Computed values

* orthorhombic TiNb2WN4 in Pmm2, no. 25: DFT-PBEsol E_f -1.22 eV per atom
* orthorhombic WPt2Ni in Pmmm, no. 47: DFT-PBEsol electrical resistivity at 300 K 9.1 micro-ohm cm
* Hf2ZrIr6Pt3 in C2/m, -1.5% biaxial strain in the (001) plane: PET-OMat-S (machine-learned potential) strain energy per atom 13.30 meV atom⁻¹, average in-plane stress (tensile positive) -9.336 GPa
* L12 Fe3Ge, biaxially strained by +1.6% in the (001) plane, cell otherwise fixed: BLYP density of states within about 0.2 eV of the Fermi energy 0.897 states/eV per atom, avg. Fermi velocity vF 2.592 10⁵ m/s, spin polarization around the Fermi energy -26.11 %, largest atomic spin magnetic moment 2.313 μ_B, strain energy per atom 5.386 meV atom⁻¹, average in-plane stress (tensile positive) 3.939 GPa; vs measured: unstrained Fe3Ge (Pm-3m): ordered moment 2.2 μB (for Fe, by magnetisation measurements)
* CaAg3Si in I4mm: DFT-r2SCAN ab-plane electron-phonon resistivity at 300 K 22.77 micro-ohm cm, ρc (phonon-limited, 300 K) 17.96 micro-ohm cm, electron-phonon coupling strength λ 0.499, conduction-electron mean free path at 300 K 6.753 nm
* tetragonal La4Ru4Si3Ge in I4mm, no. 107: DFT-r2SCAN E_f -0.82 eV per atom
* tetragonal LuCr2Si2 in I4/mmm, no. 139: BLYP density of states within about 0.2 eV of the Fermi energy 0.471 states/eV per atom, largest atomic spin magnetic moment 1.670 μ_B
* Ni3Cu in R-3m: DFT-r2SCAN a-axis length 2.472 Å, c-axis length 24.30 Å, crystal density 9.278 g cm⁻³, mean nearest-neighbor separation 2.453 Å, average bond length from Cu to its 12 closest atoms 2.491 Å
* YNiB2 in Amm2: DFT-PBEsol density of states within about 0.4 eV of the Fermi energy 0.563 states/eV per atom, polycrystalline shear modulus in the Voigt-Reuss-Hill approximation 62.11 GPa, polycrystalline Young's modulus (Hill) 162.0 GPa, largest normal-mode wavenumber at the simulation cell's Brillouin-zone center 1018 cm-1, isotropic Poisson ratio (VRH) 0.304, longitudinal sound velocity vl (polycrystalline) 6.461 km s⁻¹
* monoclinic NaLiK2S2 in C2, no. 5: MS-PBEl E_f -1.01 eV per atom
* 2H-WSe2, [11-20] axis strained by +3%, remaining dimensions unchanged: r2SCAN+D3(BJ) mean nearest-neighbor separation 2.528 Å, shortest center-to-vertex distance in the Se coordination polyhedron 2.528 Å, first-shell Se bond distance (max.) 2.548 Å
* SrBi2S6 in P-31m: SCAN average volume per atom 28.1 A^3/atom
* tetragonal Ca2InGaN2 in P4mm, no. 99, 9 GPa: r2SCAN+SOC density of states within about 0.2 eV of the Fermi energy 0.126 states/eV per atom
* monoclinic CaLaRhPd in C2, no. 5: DFT-HSE06 density of states within about 0.4 eV of the Fermi energy 0.283 states/eV per atom
* YRhAgZn in F-43m: DFT-PBEsol density of states within about 0.2 eV of the Fermi energy 0.574 states/eV per atom, avg. Fermi velocity vF 5.544 10⁵ m/s, elastic stiffness constant C11 111.7 GPa, elastic stiffness constant C12 113.7 GPa, elastic stiffness constant C44 11.17 GPa
* tetragonal InO in I4/mmm, no. 139, (001) plane strained biaxially by +1%: DFT-r2SCAN strain energy per atom 1.874 meV atom⁻¹, average in-plane stress (tensile positive) 1.822 GPa
* triclinic TaNbAsP3 in P1, no. 1: DFT-PBEsol largest normal-mode wavenumber at the simulation cell's Brillouin-zone center 392.3 cm-1, ΔE_mix vs. Cm TaNbAs4 and Cm TaNbP4 8.202 meV atom⁻¹
* cubic CoPt3 in Pm-3m, no. 221, (001) plane strained biaxially by -3%: DFT-r2SCAN lowest optical phonon frequency at Γ (imaginary shown as negative) 102.7 cm-1
* orthorhombic La2Zn2GeSn in Amm2, no. 38: HSE12s density of states within about 0.4 eV of the Fermi energy 0.549 states/eV per atom
* tetragonal CdSn4Te5 in I4/mmm, no. 139: DFT-HSE06 E_f -0.29 eV per atom
* rhombohedral Ti2Pt2GePb in R3m, no. 160: DFT-PBEsol (remark: doubtful) ⟨ε∞⟩ 21.81, long-wavelength refractive index n∞ averaged over polarisation directions 4.670
* monoclinic MgAs2O6 in C2/m, no. 12: MACE-MPA-0 (machine-learned potential) lowest optical phonon frequency at Γ (imaginary shown as negative) 93.09 cm-1
* orthorhombic LaPdIn2 in Cmcm, no. 63: DFT-r2SCAN average volume per atom 23.8 A^3/atom; vs measured: volume 23.24 Å³/atom (diffraction)
* ZrRuNiSi2 in I-4m2: SevenNet-0 (machine-learned potential) incompressibility 171 GPa